First-principles data

| crystal | symmetry | observed | method | remark | result |
|---|---|---|---|---|---|
| BaPoO3 | Imma | - | HSE06 | - | theoretical Eg 0.3 eV |
| ZrOSe | No. 129 | - | r2SCAN | - | net magnetic moment μ 0.0 μ_B/atom |
| delafossite silver aluminate | No. 166 | - | r²SCAN, averaged at 300 K | - | average effective mass of holes 1.37 mₑ |
| L10 PdHg | - | density 15.09 g/cm³ (potarite, tetragonal, from X-ray cell) | r²SCAN+rVV10 | - | volumetric mass density 14.85 g/cm^3; cohesive energy 2.86 eV atom⁻¹; density of states at the Fermi energy 0.242 per eV per atom |
| lithium nitride | No. 191 | volume 11.36 Å³/atom (diffraction) | HSE06 | - | V/N 11 Å³/atom |
| BaCuScS3 | Cmcm | - | PBEsol | - | average phonon linewidth-to-frequency ratio at room temperature from the Boltzmann transport equation with PBEsol 2.0 %; phonon thermal conductivity κph in the direction of poorest heat conduction at room temperature calculated with PBEsol 2.49 W/m-K; κL,max/κL,min (PBEsol, 300 K) 1.9; lattice thermal conductivity along the most conductive direction at room temperature from the Boltzmann transport equation with PBEsol 4.63 W/m-K; phonon mean free path at 50% cumulative lattice thermal conductivity at room temperature (BTE, PBEsol) 15.0 nm; orientation-averaged κph at room temperature with all elements monoisotopic, from PBEsol Boltzmann transport 3.40 W/m-K |
| Al3B4N | No. 156 | - | r2SCAN | - | net magnetic moment μ 0.0 μ_B/atom |
| hafnium carbodiimide | No. 60 | - | r2SCAN | without LO-TO splitting | ω_max(Γ) 2312 1/cm |